Computed values

Compound  Symmetry  Theory  Result  expt.
Cr1 S2 Sb1  R-3m  HSE06  calculated band gap 0.00 eV  -
F5 Na2 Rh1  Cmcm  r2SCAN  calculated band gap 1.05 eV  -
S4 Sc2 Sr1  Pnma  r2SCAN  rigidity modulus 43.1 GPa; elastic modulus (E) 108 GPa; ν 0.26; crystallographic density Dx 3.34 g cm⁻³; bulk modulus (K) 74.9 GPa; universal elastic anisotropy index 0.09  -
Pd4 Pt5 Rh1  P4/mmm  r2SCAN  magnitude of the Rh spin magnetic moment with spin-orbit coupling 0.86 μB; magnitude of the Pd spin magnetic moment with spin-orbit coupling 0.14 μB; total ms (with SOC) 2.26 μB per formula unit  -
Al3 Au2 Ca2 In1  Cm  r2SCAN  bandgap calculated with spin–orbit coupling (SOC) 0.00 eV  -
Ga1 In3 Pd12  P4/mmm  r2SCAN  g(EF) 0.73 per eV per atom  -
Ga1 Ir2 Pd1 Sc4  R-3m  r2SCAN  mean Bader basin volume V_Bader of Sc 10.3 Å3; mean Bader basin volume V_Bader of Ir 27.9 Å3; mean Bader basin volume V_Bader of Pd 21.9 Å3; mean Bader basin volume V_Bader of Ga 20.3 Å3  -
Th6Mn23-type Y6Fe23  Fm-3m  r2SCAN  Re(ε) at 633 nm 0.29; imaginary part of the dielectric function at 633 nm 19  -
Ge1 In1 La1 Se4  P2_1  r²SCAN+rVV10  elastic tensor component C11 55.5 GPa; elastic tensor component C12 14.5 GPa; elastic tensor component C13 16.9 GPa; elastic tensor component C22 50.3 GPa; elastic tensor component C23 10.6 GPa; elastic tensor component C33 37.5 GPa  -
Pt4 V1 Zn3  P4/mmm  r2SCAN  g(EF) 0.35 per eV per atom  -
Sr2SnMoO6  P21/c  r2SCAN  convex hull distance ΔE_hull 83 meV atom⁻¹; cohesive energy of the solid 5.46 eV atom⁻¹; crystallographic density Dx 6.17 g cm⁻³; formation enthalpy with spin-orbit coupling -2.502 eV atom⁻¹  -
O6 Ta2 V1  C2/m  r²SCAN+U  volume 12.6 A^3/atom  O6 Ta2 V1 (P42/mnm): volume 11.05 Å³/atom (diffraction)
Co1 Ga2 La1 Mg1  P4/mmm  r2SCAN  number of 4s electrons per gallium atom in filled states 1.2; occupied Ga 4s band center relative to the Fermi level -6.45 eV; number of 4p electrons per gallium atom in filled states 2.3; occupied Ga 4p band center relative to the Fermi level -2.67 eV  -
Cs1 F6 Na1 Tc1  P-31c  r2SCAN  net spin moment 0.33 μ_B/atom  -
Ge1 Mn2 Ni9  P4/mmm  r2SCAN  average net Bader charge per Mn atom 0.69 e; average net Bader charge per Ni atom -0.17 e; average net Bader charge per Ge atom 0.18 e  -
Ba4 F10 Sn1  I4/m  r2SCAN  elastic tensor component C11 97.1 GPa; elastic tensor component C12 47.3 GPa; elastic tensor component C13 47.4 GPa; elastic tensor component C33 97.8 GPa; elastic tensor component C44 23.0 GPa; elastic tensor component C66 24.1 GPa  -
Co2 Fe1 Pt6  C2/m  r2SCAN  DOS at the Fermi level (SOC included) 0.68 per eV per atom; cohesive energy Ec including the spin-orbit interaction 5.14 eV atom⁻¹  -
Co2 Hf2 Ta1  Immm  r2SCAN  unscreened plasma frequency 3.82 eV; r.m.s. Fermi speed 3.22 ×10⁵ m/s; ρλ 11.6 ×10⁻¹⁶ Ω m²; lowest free-carrier plasma energy 3.73 eV; maximum plasma frequency 3.99 eV; ρλ product along the best axis 11.0 ×10⁻¹⁶ Ω m²  -
O18 Ru7 Sr2  P-1  HSE06  effective mass of holes mh along the highest-mass direction 22 m0; mdh* 8.6 m0; effective density of states in the valence band at 300 K 6.4e+20 per cm³  -
Ag1 O1 Rb1  I4/mmm  r2SCAN  minimum Ag–O interatomic distance 2.05 angstrom; minimum Rb–O interatomic distance 2.82 angstrom  -
Cu2Ti3P6TeO24  R3  r2SCAN  hole effective mass along [001] 23 m0  -
Ba1 Cs2 F6 Hg1  Fm-3m  HSE06  calculated min. direct gap 5.71 eV; bandgap calculated with spin–orbit coupling (SOC) 5.02 eV; calculated smallest direct gap including spin–orbit coupling (SOC) 5.59 eV  -
Mo3 Te3 Tl1  P6_3/m  r²SCAN+rVV10  electric field gradient Vzz at Mo -7.02 ×10²¹ V/m²; EFG asymmetry (Mo) 0.41; size of the Mo NMR quadrupolar coupling CQ 3.74 MHz; max. NQR freq. (Mo) 1.09 MHz; electric field gradient Vzz at Te -14.5 ×10²¹ V/m²; EFG asymmetry (Te) 0.97  -
Al5 Pt1 Y3  P-62m  r2SCAN  Re(ε) at 633 nm 4.0; imaginary part of the dielectric function at 633 nm 23  -
Co1 Cr1 Cs2 Se4  Fddd  r²SCAN+rVV10  g(EF) 0.26 per eV per atom  -
Al5 Rh2 Y1  Immm  r2SCAN  volume 17.4 A^3/atom  -
Cs2KSb2Cl9  P-3m1  r²SCAN+rVV10  formation energy per atom -1.67 eV atom⁻¹  -
In1 Ni4 Zr1  F-43m  r2SCAN  g(EF) 0.79 per eV per atom  -
Bi2 Ni1 Pd1 Sr1  P2_1/m  r2SCAN  lightness in the CIE L*a*b* color space 69; a* 15; CIELAB b* 6; C* (CIELAB color) 16  -
CuCdPtO4  Imma  r2SCAN  hole mass along the a-axis 2.6 m0; hole effective mass along [001] 2.8 m0; b-axis hole mass mh,b 6.0 m0  -
Ag1 F5 Sn1  C2/c  HSE06  calculated min. direct gap 3.27 eV; bandgap calculated with spin–orbit coupling (SOC) 3.19 eV; calculated smallest direct gap including spin–orbit coupling (SOC) 3.19 eV  -
Ga1 Mn1 Pd5  P4/mmm  r2SCAN  resistivity–mean free path product along the worst axis 19.2 ×10⁻¹⁶ Ω m²  -